[rVV10] pyrophanite (MnTiO3) (R-3): calculated smallest valence-to-conduction band separation at the same k-point = 1.31 eV
[HSE06] SnGeS3 (P21/c): calculated smallest valence-to-conduction band separation at the same k-point = 2.55 eV; vs measured: band gap = 2.23 eV
[r²SCANh] perovskite KMgF3 (Pm-3m): calculated smallest valence-to-conduction band separation at the same k-point = 9.73 eV
[r²SCAN0] SmNaP2S6 (P21/c) (remark: 4f levels left out): calculated smallest valence-to-conduction band separation at the same k-point = 4.88 eV
[PBE] B6P (R-3m): calculated smallest valence-to-conduction band separation at the same k-point = 2.51 eV
[G0W0 from HSE06] KYTe2O6 (Pnma), single point on the r2SCAN geometry: calculated smallest valence-to-conduction band separation at the same k-point = 5.63 eV
[B3LYP] β-PbF2: calculated smallest valence-to-conduction band separation at the same k-point = 6.28 eV; vs measured: band gap = 5.0 eV (cubic)
[RPBE] fluorite TbO2 (Fm-3m), 4f electrons not frozen in the core: calculated smallest valence-to-conduction band separation at the same k-point = 0.66 eV; vs measured: band gap = 2.0 eV (fluorite, powder, diffuse reflectance)